DFT results

Pd6ScSb (P4/mmm, tetragonal) by PET-OMAD-S (machine-learned potential) => volume per atom 16 Å³/atom
ThAgLiCs2O4 (Cm, monoclinic) by r2SCAN+D4 => volume per atom 19 Å³/atom
HgCdZn2Se4 (I-42m, tetragonal) by r2SCAN => volume per atom 26 Å³/atom
GaAl3P2As2 (Amm2), at 6 GPa by TM (remark: doubtful: the cell isn't fully relaxed) => volume per atom 20 Å³/atom
SnCuSb2 (Cmmm, orthorhombic) by mBEEF => volume per atom 24 Å³/atom
Mg3BN3 (P4/mmm, tetragonal), +2.4% [001] uniaxial strain by MS0 => volume per atom 11 Å³/atom; vs measured: unstrained Mg3BN3 (P63/mmc): volume 12.46 Å³/atom (diffraction)
Hf4C3N (Cmmm, orthorhombic) by MACE-MPA-0 (machine-learned potential) => volume per atom 12 Å³/atom
Ag4AuCu (C2/m, monoclinic) by PBEsol => volume per atom 16 Å³/atom
Pt6ScY2Ca3 (C2, monoclinic) by r2SCAN => volume per atom 22 Å³/atom
LuHOSe (P21/m) by r2SCAN => volume per atom 16 Å³/atom
ZnGaInO4 (R3m, rhombohedral), biaxial ε_∥ = -3%, (0001) plane by PBEsol => volume per atom 11 Å³/atom
Sc4Te5Se (C2, monoclinic) by r2SCAN => volume per atom 29 Å³/atom
AlTlCu2Se4 (I-42m, tetragonal) by SCAN => volume per atom 23 Å³/atom
TiSiC2 (R3m, rhombohedral) by HISS => volume per atom 11 Å³/atom
PtNb (P4/mmm, tetragonal) by HSE06 => volume per atom 16 Å³/atom
PdNiSi2 (Pmc21) by r2SCAN => volume per atom 13 Å³/atom